Calculated properties

Compound  Symmetry  experiment  Functional  Remark  Result
NaI  Fm-3m  formation enthalpy = -287.7 kJ/mol (compiled standard enthalpy)  LAK  -  formation energy -1.43 eV per atom
YAG (Al5Y3O12)  Ia-3d, cubic  electronic permittivity = 3.5 (garnet)  revPBE  -  electronic permittivity 3.62
Zn2CaN2  P-3m1, trigonal  -  RPBE  -  volume 13.0 Å³ per atom
tetragonal NaBH4  P42/nmc, tetragonal  -  PBE  -  calculated band gap 6.31 eV
CuBaSF  P4/nmm, tetragonal  -  vdW-DF2  -  formation energy -2.25 eV per atom
rhombohedral V2O3  -  a = 4.952, c = 14.003 Å (corundum, single crystal, metallic phase)  HSEsol  -  lattice constant a 4.961 Å; lattice constant c 13.789 Å
B2 ZnTm  -  volume = 21.70 Å³/atom (diffraction)  optB86b-vdW  -  volume 21.1 Å³ per atom
ZnBi2B2O7  Pba2, orthorhombic  -  rVV10  -  formation energy -1.93 eV per atom
L12 Pd3Fe  -  a = 3.853 Å (AuCu3 type, partially ordered, 9% Pd on Fe sites, X-ray powder diffraction)  AM05  -  lattice constant a 3.822 Å
half-Heusler SnCoTi  -  -  PBE+D3  -  formation energy -0.33 eV per atom
BiRbGeS4  P21/c, monoclinic  volume = 27.41 Å³/atom (153 K, diffraction)  revTPSS  -  volume 27.9 Å³ per atom
GaN  -  zone-centre LO phonon = 92.5 meV (wurtzite, E1 (LO perpendicular))  BLYP  the highest of several in any direction  LO phonon at Γ 677 cm⁻¹